Simulation summary

| Formula | Space group | Case | Functional | Remark | Result | observed |
|---|---|---|---|---|---|---|
| SnSiO4 | P21 | - | rigid-ion Morse (force field) | doubtful: it relaxed to a cell whose proportions differ from the given one's by over 8% | mean atomic volume 15 Å3/atom | - |
| Sr2ZrTiO6 | Amm2 | - | MACE-MPA-0 (machine-learned potential) | - | enthalpy of formation -3.3 eV atom⁻¹ | - |
| Hf2SnS5Se | - | sheet | WC | doubtful | EA 5.7 eV | - |
| Bi2O2Se | I4/mmm | -0.8% biaxial strain in the (110) plane | SCAN | doubtful: it includes the strain energy of another functional's geometry | E_strain 3.334 meV/atom | - |
| C | Fd-3m | -3% biaxial strain in the (001) plane, other dimensions held | PBE+D3 | - | orientationally averaged effective hole mass (harmonic average) 0.331 m0; E_strain 40.07 meV/atom; average in-plane normal stress (+ tensile, − compressive) -40.08 GPa | unstrained C (diamond, Fd-3m): hole mass 0.75 m_e (298 K) |
| low kalsilite (KAlSiO4) | - | - | mBJ | - | orientationally averaged effective hole mass (harmonic average) 2.507 m0 | - |
| NbMoN2 | P3m1 | - | AM05 | - | mean density of states in a window of roughly ±0.4 eV centred on E_F 0.389 states/eV per atom | - |
| Li2NbBiO6 | R3 | R3 order with 23% unlike pairs | SCAN | doubtful: it includes the strain energy of another functional's geometry | enthalpy of formation -1.9 eV atom⁻¹ | - |
| PbCd2S3 | Cc | -1.2% uniaxial strain along [010] | DFT (PBEsol) | doubtful | orientationally averaged effective hole mass (harmonic average) 1.043 m0 | - |
| α-NaAlO2 | R-3m | -0.5% uniaxial strain along [1-100] | DFT (PBE) | - | static dielectric constant 9 | - |
| rock-salt CdTe | Fm-3m | - | DFT (PBE) | - | mean atomic volume 29 Å3/atom | CdTe (F-43m): volume 34.01 Å³/atom (diffraction) |
| RhO2 | P42/mnm | +0.75% uniaxial strain along [110] | DFT-LDA | - | mean density of states in a window of roughly ±0.2 eV centred on E_F 0.579 states/eV per atom; E_strain 0.850 meV/atom; σ_uniaxial (tensile > 0) 3.440 GPa | - |